First-principles data

Crystal; Symmetry; Case; Functional; Remark; Result; lab value
Ga5PAs4; R3m, rhombohedral; +1% biaxial strain in the (0001) plane; GGA-PBEsol; -; "length of lattice vector a 4.011 angstrom; unit-cell parameter c 48.40 angstrom; crystal density 5.018 g cm⁻³; average nearest-neighbor distance ⟨dNN⟩ 2.430 angstrom; shortest P–neighbor distance in the first coordination shell 2.359 angstrom; distance from phosphorus to the furthest atom in its first coordination sphere 2.425 angstrom"; -
Zr3Ti2N5; C2/m; -4.5% biaxial strain in the (100) plane; AM05; -; average DOS within approximately ±0.2 eV of the Fermi level 0.365 states/eV per atom; -
K2OsI5Br; I4mm; -; GGA-PBE; -; "crystal density 4.568 g cm⁻³; average nearest-neighbor distance ⟨dNN⟩ 2.939 angstrom; length of lattice vector a 8.121 angstrom; unit-cell parameter c 10.83 angstrom; avg. 1NN shell distance (I site) 2.712 angstrom"; -
Co3TeO6; R-3, rhombohedral; -; GGA-PBEsol; -; computed energy gap 0.00 eV; -
Mo4SSe7; P3m1, trigonal; -; rev-vdW-DF2; -; direction-averaged hole mass mh (harmonic mean) 1.208 mₑ; -
NaLiBi2O6; R3, rhombohedral; on the lattice of NaLiNb2O6; GGA-PBEsol; doubtful: the result may have an error that comes from the set-up or the analysis; avg. 1NN shell distance (Bi site) 2.075 angstrom; -
SnSiO4; P63; at 12 GPa; rigid-ion Morse (force field); -; V/N 16.6 A^3/atom; -
WMoS2Se2; P-6m2, hexagonal; +1% uniaxial strain along [1-100], other dimensions held; GFN1-xTB (tight binding); doubtful: it relaxed to a cell whose proportions differ from the given one's by over 8%; "elastic strain energy 0.906 meV per atom; uniaxial stress (tension positive) 1.592 GPa"; -
Ba2Hf7O16; R-3; -; SevenNet-l3i5+D3(BJ) (machine-learned potential); -; V/N 12.9 A^3/atom; -
CoNi2B3; C2/m; at 3 GPa; PET-OMat-S (machine-learned potential); -; V/N 7.9 A^3/atom; -
MgZnO2; R-3m, rhombohedral; R-3m order with 25% unlike pairs; rigid-ion Morse (force field); -; V/N 9.3 A^3/atom; -
AlGa; P4/mmm, tetragonal; at 4 GPa; LDA; doubtful; average DOS within approximately ±0.2 eV of the Fermi level 0.352 states/eV per atom; -
InGa4As5; I-4, tetragonal; -; revTPSS; -; formation energy -0.28 eV/atom; -
CaAl2Ge2; P-3m1, trigonal; -; GGA-PBE; -; V/N 21.9 A^3/atom; volume 21.68 Å³/atom (293 K, diffraction)
Pb2SnCd2S5; R3m, rhombohedral; -; PW91; -; V/N 24.0 A^3/atom; -
TaCoCu; Cmcm; -; PET-OMat-S (machine-learned potential); -; "polycrystalline shear modulus in the Voigt-Reuss-Hill approximation 71.85 GPa; E_VRH 191.2 GPa; isotropic Poisson ratio (VRH) 0.331; polycrystalline longitudinal elastic wave velocity vl 4.726 km s⁻¹; transverse elastic wave velocity in the polycrystal 2.376 km s⁻¹; Debye temperature (elastic) 335.7 K"; -
ScInGa2O6; P3m1; -; SevenNet-0 (machine-learned potential); -; lowest optical phonon frequency at Γ (imaginary shown as negative) 70.80 cm^-1; -
Ru2GeSi; Pmn21; -; r²SCAN; doubtful: it includes the strain energy of another functional's geometry; formation energy -0.38 eV/atom; -
Ta2NbSbO10; Pmm2, orthorhombic; -; PET-OMat-S+D3(BJ) (machine-learned potential); -; lowest optical phonon frequency at Γ (imaginary shown as negative) 41.59 cm^-1; -
CsLiTa2O6; Pmm2, orthorhombic; -; GGA-PBE; -; direction-averaged hole mass mh (harmonic mean) 1.458 mₑ; -
Ba2TiSnO6; P4/mmm, tetragonal; at 6 GPa; r²SCAN; -; computed energy gap 2.27 eV; -
Mg4ZnCdO6; Pm, monoclinic; +1% biaxial strain in the (001) plane; GGA-PBEsol; -; me* 0.27 mₑ; -
Ba2YTaF12; C222, orthorhombic; -; PBE0@PBE; -; computed energy gap 8.13 eV; -
Al2SeS; P-6m2, hexagonal; -; r2SCAN+D3(BJ); doubtful: it includes the strain energy of another functional's geometry; formation energy -0.93 eV/atom; -